| crystal | space group | system | method | result | expt. |
|---|---|---|---|---|---|
| Cd5Mg18SnTe24 | P2 | - | HSEsol | calculated Eg (with SOC) 1.56 eV; ρ_calc 4.30 g cm⁻³; decomposition energy (negative if stable) 24 meV per atom | - |
| Be2Te3Zn | P6_1 | antimony at the tellurium position | the study of a defect (r2SCAN+rVV10, against HSE06's band edges, with one trapped carrier's self-interaction removed) | defect formation energy at mid-gap under the most favorable growth conditions 0.12 eV | - |
| Nb2Se | C2/m | - | r2SCAN meta-GGA | mean atomic volume 19.0 Å3/atom | volume = 18.51 Å³/atom (diffraction) |
| Nd3Ni2In2Sn5 | Cmmm | - | r2SCAN meta-GGA | ρ_calc 7.96 g cm⁻³; decomposition energy (negative if stable) 12 meV per atom; DOS at the Fermi level 0.45 per eV per atom | - |
| O6WZn3 | R3 | - | HSE06 hybrid DFT | calculated energy band gap 4.10 eV | - |
| BiCu2MoNi4(001) surface | I-4m2 | no spin | r2SCAN meta-GGA | γ_surf 0.16 J/m2 | - |
| Ta3Ir12Ge2 | P21/m | - | r2SCAN meta-GGA | ρ_calc 19.45 g cm⁻³; decomposition energy (negative if stable) 55 meV per atom; cohesive energy 7.44 eV atom⁻¹; DOS at the Fermi level 0.43 per eV per atom | - |
| Ga2SeSi(110) surface | I-42d | - | r2SCAN meta-GGA | VBM depth below vacuum 5.22 eV | - |